According to r2SCAN+D3, alpha-Ca has an a-axis length of 5.526 angstrom. As measured, Ca (Fm-3m) has a = 5.582 Å (face-centered cubic, 298 K).
At the B3LYP level, corundum-type Mg4Ta2O9 in P-3c1 (remark: the highest polar mode's) shows a zone-centre transverse optical phonon frequency of 761 cm⁻¹.
At the revPBE+D3 level, SrB4O7 in Pmn21 shows a volume per atom of 8.5 Å^3/atom. Experiment gives SrB4O7 (Pmn21) a volume of 8.37 Å³/atom (diffraction).
At the optB88-vdW level, osmium germanide (OsGe2) in C2/m, No. 12 shows a formation enthalpy of -0.03 eV/atom.
At the HSE06 level, intermetallic RuGa2 in Fddd, No. 70 shows a calculated Eg of 0.57 eV. When RuGa2 (Fddd) is measured, the optical gap is 0.85 eV (300 K, direct).
At the HSE06+D3 level, eitelite Na2MgC2O6 shows an elastic stiffness coefficient c33 of 111 GPa, an elastic stiffness coefficient c44 of 26.1 GPa and an elastic stiffness coefficient c66 of 71.2 GPa.
At the diffusion Monte Carlo level, cubic La2O3 (on the r2SCAN structure) shows a cohesion energy of 7.20 eV/atom. As measured, La2O3 (P-3m1) has a cohesive energy of 7.052 eV per atom (heats of formation).
According to r2SCAN+rVV10, antiferroelectric KCN (remark: in the model cell's axes, which needn't be the real crystal's) has an elastic stiffness coefficient c11 of 29.6 GPa, an elastic stiffness coefficient c12 of 3.3 GPa, an elastic stiffness coefficient c13 of 23.4 GPa, an elastic stiffness coefficient c33 of 43.6 GPa, an elastic stiffness coefficient c44 of 3.4 GPa and an elastic stiffness coefficient c66 of 4.1 GPa.
According to r2SCAN, Reuss's bound at 300 K, HfGeO4 in I41/a has an incompressibility of 227 GPa. Experiment gives it a bulk modulus of 242 GPa.
According to HSEsol, Nb2Cs3AsSe11 in Cc, No. 9 has a formation enthalpy of -0.87 eV/atom.
At the PET-OMATPES (a learned potential that was trained on r2SCAN), at its own relaxed structure and not DFT's level, beryllium aluminum oxide (BeAl6O10) in P21/c, No. 14 shows a formation enthalpy of -3.29 eV/atom. When BeAl6O10 (phase not stated) is measured, the formation enthalpy is -1344.9 kcal/mol (298 K).
At the revTPSS level, ThOS in P4/nmm, No. 129 shows a formation enthalpy of -3.12 eV/atom.
At the HSE06+D3 level, rutile TiO2 shows an elastic stiffness coefficient c33 of 555 GPa, an elastic stiffness coefficient c44 of 136 GPa and an elastic stiffness coefficient c66 of 259 GPa. As measured, it has a C33 of 484 GPa (rutile, single crystal, 293 K), a C44 of 124 GPa (rutile, 298 K) and a C66 of 189.4 GPa (rutile, single crystal).
According to vdW-DF3-opt2, LiOH in P4/nmm has a formation enthalpy of -1.64 eV/atom. As measured, it has a formation enthalpy of -487.4 kJ/mol, or -1.684 eV/atom (powder, 298.15 K, solution calorimetry in water).
At the BLYP level, chalcopyrite ZnGeP2 in I-42d, No. 122 shows a formation enthalpy of -0.25 eV/atom. When it is measured, the formation enthalpy is -96.7 kJ/mol.
According to r2SCANh, monoclinic TaInO4 (on the r2SCAN structure) has a calculated Eg of 5.13 eV.
According to PET-MAD (a learned potential that was trained on r2SCAN), at its own relaxed structure and not DFT's, ferruccite (NaBF4) in Cmcm has a formation enthalpy of -3.19 eV/atom. Experimentally, it has a formation enthalpy of -1843.5 kJ/mol (298 K).
According to rVV10, siderite (FeCO3) in R-3c, No. 167 (remark: in its own antiferromagnetic order) has a net spin moment of 0.00 μ_B/atom.
At the PBE+D3 level, TbMnO3 in Pnma shows a frequency of the highest optical mode at Γ with LO–TO splitting of 666 cm⁻¹.
According to r2SCAN with independent particles and r2SCAN's gap, CaWO4 in I41/a (on the r2SCAN structure) has an optical permittivity ε_opt of 4.26. Experiment gives it an electronic permittivity of 3.75 (scheelite, along c).
According to AM05, Cr2GeC MAX phase in P63/mmc has an incompressibility of 223 GPa. When it is measured, the bulk modulus is 169 GPa (anvil cell compression).
At the SCAN level, lithium oxide (Li2O) in Fm-3m, No. 225 shows an elastic stiffness coefficient c33 of 225 GPa, an elastic stiffness coefficient c44 of 63.3 GPa and an elastic stiffness coefficient c66 of 63.3 GPa. As measured, Li2O (Fm-3m) has a C44 of 59 GPa (300 K, inelastic neutron scattering).
According to revPBE, intermetallic GdNi in Cmcm, No. 63 has a Gd spin moment of 6.99 μ_B and a Ni spin moment of 0.04 μ_B. As measured, it has an ordered moment of 0.11 μB (orthorhombic CrB type, for Ni, 25 K, Ni L2).
According to r2SCAN+D3, tetragonal CeC2 in I4/mmm has a volume per atom of 15.2 Å^3/atom. In the lab, it shows a volume of 16.21 Å³/atom (diffraction).
At the PBE0 level, rutile-type OsO2 shows a formation enthalpy of -0.93 eV/atom. In the lab, it shows a formation enthalpy of -295 kJ/mol (tetragonal, 298 K).
According to r2SCAN+rVV10, B2 LuIr in Pm-3m has a formation enthalpy of -1.01 eV/atom. Experiment gives it a formation enthalpy of -171 kJ/mol (298 K, high temperature calorimetry).
According to RPBE, orthorhombic K3SbS4 has a volume per atom of 33.7 Å^3/atom. In the lab, it shows a volume of 29.12 Å³/atom (diffraction).
According to PBE+U, chalcopyrite MnGeP2 (remark: in its own antiferromagnetic order) has a net spin moment of 0.00 μ_B/atom.
According to LAK, zinc-blende GaAs in F-43m has an incompressibility of 65 GPa. Measurements on it find a bulk modulus of 75.5 GPa (300 K, adiabatic).
According to optB88-vdW, ordered In0.5Al0.5P in I-42d, No. 122 has an a-axis length of 5.721 angstrom and a lattice constant c of 11.382 angstrom.
At the r2SCAN0 level, titanium germanide (Ti5Ge3) in P63/mcm, No. 193 shows a Ti spin moment of 0.56 μ_B.
At the r2SCAN-L level, BiTeI in P3m1, No. 156 shows a volume per atom of 40.6 Å^3/atom.